Simulation summary

We ran SevenNet-l3i5+D3(BJ) (machine-learned potential) on Sc5AlN6 in P2/m, No. 10 and found that its G_VRH is 137.6 GPa and its polycrystalline Young's modulus (Hill) is 340.7 GPa.
We ran DFT-PBE on B2AlP2As in P3m1, No. 156 and found that its a-axis length is 3.485 Å, its c-axis lattice parameter is 8.774 Å, its density ρ is 3.338 g/cm³, its average nearest-neighbor distance ⟨dNN⟩ is 2.045 Å, its d_min(P–first shell) is 1.960 Å and its d_max from P to its first coordination shell is 2.104 Å.
We ran AM05 on Zr3N in P6322 and found that its density of electronic states g(E) within roughly 0.2 eV on either side of the Fermi level is 0.666 states/eV per atom.
When an ultrathin sheet of ZrSSe (under an in-plane biaxial strain of +1.5%) is calculated with GFN1-xTB (tight binding), the average electron effective mass is 1.18 m₀.
We ran BLYP on Au4InGe in P-6m2 and found that its density of electronic states g(E) within roughly 0.2 eV on either side of the Fermi level is 0.310 states/eV per atom.
When ordered PbZr0.5Ti0.5O3 in Pmm2, No. 25 is calculated with SevenNet-0 (machine-learned potential), the formation enthalpy is -2.39 eV atom⁻¹.
We ran PET-OMat-S (machine-learned potential) on TlCl in Fm-3m, No. 225 and found that its volume per atom is 34.7 A^3/atom. Experimentally, TlCl (Pm-3m) has a volume of 29.68 Å³/atom (diffraction).
When HgBa2CoO4 in P4/mmm, No. 123 is calculated with DFT-PBEsol, the volume per atom is 17.4 A^3/atom.
When ordered AlAs0.5Sb0.5 in P-4m2, No. 115 is calculated with DFT-HSE06, the calculated direct band gap is 1.438 eV.
When Cu2BiMn3O8 in P31c is calculated with PBE+U, the largest local spin magnetic moment μ_spin is 3.900 Bohr magnetons.
When zinc-blende SiGe in F-43m (at 4 GPa) is calculated with DFT-r2SCAN, the volume per atom is 20.4 A^3/atom.
We ran PBE+U on La4Os4Fe2O19 in I222, No. 23 and found that its volume per atom is 12.9 A^3/atom.
When ordered In0.25Ga0.5Al0.25P in Cm, No. 8 (+1% (010) biaxial strain) is calculated with GLLB-SC, the calculated VBM–CBM gap is 2.30 eV.
When FeNiO2 in C2/m, No. 12 (-1% (100) biaxial strain) is calculated with revPBE, the largest local spin magnetic moment μ_spin is 3.512 Bohr magnetons, the elastic strain energy is 0.822 meV atom⁻¹ and the average in-plane stress (σxx + σyy)/2 (tensile > 0) is -1.800 GPa.
We ran DFT-PBEsol on ordered PtNiGe0.5Si1.5 in Pm, No. 6 (-0.8% (010) biaxial strain) and found that its volume per atom is 13.7 A^3/atom.
When t-Te (uniaxial [1-100] strain of -1.2%) is calculated with DFT-PBE (remark: without LO-TO splitting), the highest Γ-point phonon frequency is 129 cm-1. As measured, unstrained Te (P3121) has a highest zone-centre phonon of 141.2 cm⁻¹ (powder, Raman).